We ran r²SCAN on CaAg2S2 (calcium silver sulfide) in P-3m1, #164 (at 20 GPa) and found that its hole mass (harmonic mean over directions) is 0.485 m_e and its median energy of the optical transitions is 5.940 eV.
When Mg2LuWO6 (magnesium lutetium tungsten oxide) in C2/m, #12 is calculated with PBEsol, the mean distance from the Mg site to its 5 nearest neighbours is 2.128 Å.
We ran PBEsol on BaCa2Zn2MgCd in R3m and found that its lowest optical phonon at the zone centre (negative if imaginary) is 49.58 cm⁻¹.
When C8H22N2O20 in P-1, #2 (at 4.5 GPa) is calculated with rev-vdW-DF2 (remark: doubtful), the hole mass (harmonic mean over directions) is 2.462 m_e.
When CsPuCO5 in P63/mmc is calculated with r²SCAN, the volume is 17.0 Å³/atom.
When TiWMoCo in Imm2 (+1% uniaxial strain along [010], other dimensions held) is calculated with PET-OMat-S (machine-learned potential), the energy relative to the unstrained cell is 1.366 meV/atom and the uniaxial stress, positive in tension is 2.943 GPa.
When CoFe2Zn intermetallic in P4mm, #99 is calculated with r²SCAN, the volume is 12.0 Å³/atom.
We ran PET-MAD-S 1.6 (machine-learned potential) on VPd2Au intermetallic in R-3m, #166 and found that its volume is 15.4 Å³/atom.
When MnNiS2 (manganese nickel sulfide) in R-3m, #166 is calculated with PET-OMat-S (machine-learned potential), the volume is 15.8 Å³/atom.
We ran rSCAN on PbAl2SnO6 (lead aluminum tin oxide) in P4/mmm, #123 and found that its density of states within about 0.2 eV of the Fermi level is 0.193 states/eV per atom.
We ran r2SCAN+rVV10 on Ga2Se2S in Cm (on the lattice of Sb2Se2S) and found that its Poisson's ratio (Hill average) is 0.286.
We ran SevenNet-l3i5 (machine-learned potential) on InGa6Sb3As4 in R3m and found that its volume is 27.0 Å³/atom.
When GaBiO2S in P4mm, #99 is calculated with r²SCAN, the lowest optical phonon at the zone centre (negative if imaginary) is 110.0 cm⁻¹.
We ran rigid-ion Morse (force field) on Li2BaSnO4 in I-42m and found that its lowest optical phonon at the zone centre (negative if imaginary) is 127.8 cm⁻¹.
We ran r²SCAN on HgBeC2N4 in C222, #21 and found that its calculated band gap is 1.79 eV.
We ran MACE-MPA-0 (machine-learned potential) on Hf2TiRu intermetallic in P4/mmm, #123 and found that its bulk modulus is 143 GPa.
We ran PBEsol on AuZn2 intermetallic in Immm, #71 (on the lattice of AuAg2) (remark: doubtful) and found that its mean Fermi velocity is 12.10 10⁵ m/s.
When ZrMnZn3Hg intermetallic in R3m, #160 (+2.4% uniaxial strain along [0001]) is calculated with PBEsol+DMFT, the largest lasting moment of a d shell in the paramagnet is 2.405 μB and the largest instantaneous moment of a d shell is 2.965 μB.
When CaV3O8 (calcium vanadium oxide) in C2/m, #12 is calculated with MS0, the calculated band gap is 0.51 eV.
We ran r²SCAN on CaZrSe3 (calcium zirconium selenide) in Pnma, #62 and found that its energy of formation is -1.80 eV/atom.
When delafossite CoPdO2 in R-3m, #166 (+2% uniaxial strain along [0001]) is calculated with HSE06, the calculated band gap is 0.00 eV. Measurements on unstrained CoPdO2 (R-3m) find a band gap of 0 eV (a metal, no gap).
We ran SOGGA on CsTlCu2Br4 (cesium thallium copper bromide) in I222, #23 and found that its mean electron mass is 5.70 m_e.
We ran r2SCAN+D3(BJ) on NbMoSe4 in P-3m1 (+1.5% uniaxial strain along [11-20]) and found that its mean transverse strain is -0.332 %.
When NaScSe2 (sodium scandium selenide) in P63/mmc, #194 is calculated with r²SCAN, the calculated band gap is 1.62 eV.
We ran GFN1-xTB (tight binding) on NbS2 (niobium(IV) sulfide) in P-6m2, #187 (at 4 GPa) (remark: doubtful: it relaxed to a cell whose proportions differ from the given one's by over 8%) and found that its density of states within about 0.2 eV of the Fermi level is 0.892 states/eV per atom and its mean Fermi velocity is 2.309 10⁵ m/s.
When B11 TiAu in P4/nmm (+1.6% uniaxial strain along [001], other dimensions held) is calculated with r²SCAN, the density of states within about 0.2 eV of the Fermi level is 0.496 states/eV per atom, the mean Fermi velocity is 4.230 10⁵ m/s, the energy relative to the unstrained cell is 2.287 meV/atom and the uniaxial stress, positive in tension is 3.097 GPa.
We ran LDA on MnB4 (manganese tetraboride) in Immm, #71 (+2.4% biaxial strain in the (100) plane) and found that its net moment is 0.08 μB/atom.
When Ta4IrCu3Al4 intermetallic in Amm2, #38 (at 10 GPa) is calculated with r²SCAN, the lattice constant a is 7.958 Å, the lattice constant b is 4.953 Å, the lattice constant c is 8.502 Å, the density is 12.04 g/cm³, the mean distance to the nearest neighbour is 2.534 Å and the mean distance from the Ir site to its 12 nearest neighbours is 2.659 Å.
We ran PBEsol on CaSnBi2O8 in Immm and found that its volume is 13.9 Å³/atom.
When Zn3Mg3Se2Te4 in P3m1, #156 is calculated with HSE06, the calculated band gap is 2.27 eV.
We ran r²SCAN on C2N2Se in Pbca, #61 and found that its calculated band gap is 3.75 eV.
When AlSeCl7 in P1, #1 is calculated with HSE06+D3(BJ), the calculated smallest direct gap is 4.164 eV.